PBE predicts that HfNi₃Zr₂ (Amm2, #38) (+1.2% uniaxial strain along [100]) has a theoretical energy band gap of 0.00 eV.
LDA predicts that In3P2As (P3m1) (+1.5% biaxial strain in the (0001) plane) (remark: doubtful: the gap is so narrow that the bands may be crossed or inverted) has a theoretical energy band gap of 0.07 eV.
PBE+D3 gives Al₂B₃N₄P (Imm2, #44) (+2.25% shear strain between [001] and [100]) a theoretical energy band gap of 0.97 eV.
HSE06+SOC predicts that rock-salt ytterbium monosulfide has a theoretical energy band gap of 0.33 eV. In experiments on it, the band gap is 1.3 eV.
MS2 gives As₂Ge₂STe₄ (Cm, #8) a theoretical energy band gap of 0.00 eV.
HSE06@PBE predicts that ordered Ga₀.₈₇₅Al₀.₁₂₅P₀.₃₇₅As₀.₆₂₅ (Cm, #8) (-3% uniaxial strain along [001]) has a theoretical energy band gap of 1.42 eV.
rSCAN gives aluminum antimonide (R-3m, #166) (at 4 GPa) a theoretical energy band gap of 0.00 eV. In the lab, AlSb (F-43m) at ambient pressure shows a band gap of 1.6 eV.
GW (G₀W₀@PBE) gives AlGa2P3 (I-4m2) (+1% biaxial strain in the (001) plane) a theoretical energy band gap of 2.07 eV.
HSE06@PBE gives Al₃Ga₂InP₆ (Pm, #6) a theoretical energy band gap of 2.20 eV.
GW (G₀W₀@PBE) predicts that O₂SnZn (P4mm, #99) (at 4 GPa) has a theoretical energy band gap of 1.34 eV.
SCAN predicts that N₂NaNb (R-3m, #166) has a theoretical energy band gap of 1.09 eV.
PBE predicts that Cd₂HgTe₃ (C222, #21) (+3% biaxial strain in the (001) plane) has a theoretical energy band gap of 0.00 eV.
PBE gives CN₂Ru₆ (P312, #149) a theoretical energy band gap of 0.00 eV.
PBE predicts that In₂Ni₃Sb₂ (C2/m, #12) (+1.5% shear strain between [100] and [010]) has a theoretical energy band gap of 0.00 eV.
HSE06@PBE gives F₆NaTlZn₂ (Pmm2, #25) (at 2.5 GPa) a theoretical energy band gap of 5.13 eV.
PBE predicts that AgLuOS (I-4m2, #119) has a theoretical energy band gap of 0.00 eV.
GW (G₀W₀@PBEsol) gives 2H delafossite silver aluminate (+1.5% biaxial strain in the (0001) plane, other dimensions held) a theoretical energy band gap of 2.74 eV. Measurements on unstrained AgAlO2 (Pna21) find a band gap of 2.83 eV.
r2SCAN predicts that CMoN₅Nb₅ (P3m1, #156) (at 8 GPa) has a theoretical energy band gap of 0.00 eV.
vdW-DF-C09 gives Ag₃Cu₃Sn₂ (Pmm2, #25) a theoretical energy band gap of 0.00 eV.
HSE06@PBE gives ordered Cd₀.₅Zn₀.₅Se₀.₇₅Te₀.₂₅ (Cm, #8) (-4.5% biaxial strain in the (001) plane, other dimensions held) a theoretical energy band gap of 1.18 eV.
HSE06 predicts that ordered Ge₀.₁Si₀.₉ (R3m, #160) (on the lattice of SnSi9) has a theoretical energy band gap of 1.17 eV.
LDA gives CNNbTa (P-6m2, #187) (+1% biaxial strain in the (0001) plane) a theoretical energy band gap of 0.00 eV.
LDA predicts that ordered Ge₁.₅Si₁.₅N₄ (P-6, #174) (+2% uniaxial strain along [0001]) has a theoretical energy band gap of 2.72 eV.
LDA+U predicts that Ti2CO2 (I-4m2) has a theoretical energy band gap of 0.82 eV.